DFT results

When CN3Ti4 [C2/m] (-0.8% uniaxial strain along [100]) is calculated with GGA-PBEsol, the V/N is 9 Å³ per atom.
When PbFCl [P63/mmc] (-0.5% uniaxial strain along [0001]) is calculated with SCAN, the directionally averaged hole effective mass (harmonic mean) is 0.860 m_0, the strain energy is 0.125 meV atom⁻¹ and the uniaxial stress (tension positive) is -0.185 GPa.
When ordered NiSn0.75Si0.25 [Pm] is calculated with GGA-PBEsol, the calculated electronic band gap is 0.0 eV.
In the lab, SiC (phase not stated) shows an electron mass of 0.6 m_e (mean value). When SiC [P63/mmc] is calculated with optB86b-vdW, the average electron effective mass is 0.41 m_0.
We ran AM05 on Ta4NbC5 [R-3m] (-1% uniaxial strain along [0001]) and found that its average DOS within approximately ±0.2 eV of the Fermi level is 0.339 states/eV per atom, its strain energy is 1.575 meV atom⁻¹ and its uniaxial stress (tension positive) is -4.733 GPa.
When InTe (I4/mcm) is measured, the band gap is 0.22 eV (polycrystal, optical absorption). When indium monotelluride [R3m] is calculated with HSE06+D4, the calculated minimum direct band gap is 0.855 eV.
When YScSi2O7 [C2] (+5.4% shear strain between [010] and [100]) is calculated with GW (G0W0 from PBE), the calculated minimum direct band gap is 7.555 eV.
As measured, CaS (Fm-3m) at ambient pressure has a smallest direct gap of 5.3 eV. When rock-salt calcium sulfide [Fm-3m] (at 1 GPa) is calculated with HSE06@PBE, the calculated minimum direct band gap is 4.451 eV.
In the lab, PtS2 (P-3m1) shows a highest zone-centre phonon of 343 cm⁻¹ (film, Raman). When platinum disulfide [P-3m1] is calculated with PBE+D3(BJ) (remark: without LO-TO splitting), the top zone-centre optical mode is 332 cm-1.
When AlB3N4 [Pmm2] (at 1.5 GPa) is calculated with GFN1-xTB (tight binding) (remark: doubtful: it relaxed to a cell whose proportions differ from the given one's by over 8%), the V/N is 11 Å³ per atom.
Measurements on Si3N4 (Fd-3m) find a formation enthalpy of -776 kJ/mol (powder, oxide melt drop solution calorimetry). We ran GGA-PBEsol on spinel silicon nitride and found that its E_f is -1.2 eV/atom.
Experimentally, Pd (Fm-3m) has a volume of 14.75 Å³/atom (diffraction). We ran r²SCAN on fcc palladium and found that its V/N is 15 Å³ per atom.
We ran GFN1-xTB (tight binding) on ordered Ga0.5Al0.5As [Cm] (+2% biaxial strain in the (001) plane, other dimensions held) and found that its strain energy is 7.496 meV atom⁻¹ and its avg. in-plane stress (+ = tension) is 2.484 GPa.
Experimentally, unstrained CoAl (Pm-3m) has a band gap of 0 eV (metallic, no gap). We ran r²SCAN on CoAl [Pm-3m] (on the lattice of IrAl) and found that its calculated electronic band gap is 0.0 eV.
When CaSm [P4/mmm] (on the lattice of SmLa) is calculated with GGA-PBEsol, the total magnetic moment per atom is 3.4 μB/atom.
When PtSe10Sn4 [P-3m1] (+2% uniaxial strain along [11-20]) is calculated with r2SCAN+rVV10 (remark: doubtful: the gap is so narrow that the bands may be crossed or inverted), the calculated electronic band gap is 0.0 eV.